Calculated properties

cubic Ta$_{6}$Pd$_{16}$Si$_{7}$ (space group Fm$\bar{3}$m, no. 225) was studied in r²SCAN, where its net magnetic moment μ equals 0.0 μB per atom.

Within r2SCAN+U, calcite-type chromium orthoborate is found to have a density of 4.24 g cm⁻³ and a formation energy with respect to competing phases of -46 meV/atom.

The (010) surface of Na15W4O20 (space group P-1) (on: anion) was studied in r2SCAN+U, where its energy of adsorption E$_{ad}$ of H bound to an anion equals -2.57 eV.

hexagonal TaMo$_{2}$N$_{4}$ (space group P6$_{3}$/mmc, no. 194) was studied in r²SCAN, where its density equals 9.09 g cm⁻³, its cohesion energy equals 5.98 eV atom⁻¹ and its D(E$_{F}$) equals 0.409 per eV per atom.

Within r2SCAN+U, scaled to measurement, Ca$_{3}$Zn$_{3}$Te$_{2}$O$_{12}$ garnet is found to have a Mn²⁺ emission energy (r2SCAN+U) of 2.26 eV.

Within r²SCAN, orthorhombic ZrNiAs (space group Pnma, no. 62) is found to have a bulk modulus B of 171 GPa.

L21 Co$_{2}$NbGa was studied in r²SCAN, where its largest atomic magnetic moment equals 1.18 μB, its saturation magnetization equals 0.45 T, its absolute spin polarisation at the Fermi level equals 100 % and its magnetic energy difference ΔE = E$_{other}$ − E$_{FM}$ (lowest-energy other order) equals 121 meV per magnetic atom. When it is measured, the saturation moment per atom is 0.3475 μB.

Within HSE, orthorhombic Ac$_{6}$O$_{5}$I$_{6}$ (space group Pmm2, no. 25) is found to have a computed smallest valence-to-conduction band separation at the same k-point of 1.56 eV and a computed band gap with SOC of 1.02 eV.

Within r2SCAN+rVV10, La5Ni2PtGa2Si3BrF (space group R3m) is found to have a volume of 22 Å³ per atom.

orthorhombic Ni$_{8}$N (space group Pmma, no. 51) was studied in r²SCAN, where its volume equals 10 Å³ per atom.

tetragonal YbFe$_{2}$Ge$_{2}$ (space group I4/mmm, no. 139) was studied in r²SCAN, where its largest atomic magnetic moment equals 2.81 μB, its saturation magnetization equals 0.77 T, its absolute spin polarisation at the Fermi level equals 46 % and its magnetic energy difference ΔE = E$_{other}$ − E$_{FM}$ (lowest-energy other order) equals 9 meV per magnetic atom.

Within GGA-PBEsol, a (210) slab of orthorhombic Li$_{4}$Ta$_{3}$Mo$_{4}$Re$_{3}$N$_{16}$ (space group Amm2, no. 38) is found to have a specific surface energy of 2.3 J/m2.

hexagonal Sc$_{2}$HfC$_{2}$Br (space group P6$_{3}$/mmc, no. 194) was studied in r²SCAN, where its shear modulus equals 88 GPa and its Young's modulus (Y) equals 212 GPa.

Within r2SCAN+rVV10, tetragonal Mg$_{2}$InVN$_{4}$ (space group I$\bar{4}$2m, no. 121) is found to have a shear modulus of 66 GPa and a Young's modulus (Y) of 172 GPa.

Within r²SCAN, tetragonal Ba$_{2}$Gd$_{5}$Sb$_{5}$Te$_{2}$ (space group I4/mmm, no. 139) is found to have a density of 6.65 g cm⁻³, a cohesion energy of 4.43 eV atom⁻¹ and a D(E$_{F}$) of 0.038 per eV per atom.

Within r²SCAN, triclinic Rb$_{2}$MgZn$_{2}$Si$_{2}$H$_{10}$ (space group P$\bar{1}$, no. 2) is found to have a volume of 16 Å³ per atom.

Within r²SCAN, tetragonal K$_{5}$Cu$_{10}$Mg$_{2}$Sb$_{4}$Se$_{2}$F$_{7}$ (space group I4/mmm, no. 139) is found to have a volume of 16 Å³ per atom.

monoclinic Y$_{17}$Zr$_{2}$N$_{21}$ (space group C2/m, no. 12) was studied in r²SCAN, where its net magnetic moment μ equals 0.0 μB per atom.

Within r²SCAN, TiGe2 (space group Cmcm) is found to have a volume of 16 Å³ per atom. Experimentally, TiGe2 (Fddd) has a volume of 15.97 Å³/atom (diffraction).

A (11$\bar{2}$3) slab of hexagonal Ni$_{6}$GeP$_{2}$ (space group P$\bar{6}$2c, no. 190) (spin-restricted) was studied in LDA, where its specific surface energy equals 1.6 J/m2.

Within r²SCAN, hexagonal Hf$_{5}$Si$_{3}$N (space group P6$_{3}$/mcm, no. 193) is found to have a bulk modulus B of 173 GPa.

Within r²SCAN, the (0001) surface of ReIr3 (space group P63/mmc) (slab: large) is found to have a H$_{2}$O adsorption energy (r2SCAN) of -0.87 eV, a NH$_{3}$ adsorption energy (r2SCAN) of -1.49 eV and a r²SCAN relative adsorption energy ΔΔE_ads(H$_{2}$O − NH$_{3}$) of 0.62 eV.

Within r²SCAN, the (331) surface of Ti2IrBe (space group Fm-3m) is found to have a specific surface energy of 1.9 J/m2.

rhombohedral Er$_{3}$Zn$_{6}$Si$_{2}$ (space group R$\bar{3}$m, no. 166) was studied in r²SCAN, where its density equals 7.93 g cm⁻³, its formation energy with respect to competing phases equals 48 meV/atom and its D(E$_{F}$) equals 0.35 per eV per atom.